C10H6N2O2 (P-1): theory against experiment

### Volume
| source | value | notes |
|---|---|---|
| r2SCAN+rVV10 | 10.34 Å³/atom | calculated |
| r2SCAN+D3(BJ) | 10.51 Å³/atom | calculated |
| PET-OMAD-S+D3(BJ) (machine-learned potential) | 10.52 Å³/atom | calculated |
| measured | 11.17 Å³/atom | 293 K, diffraction |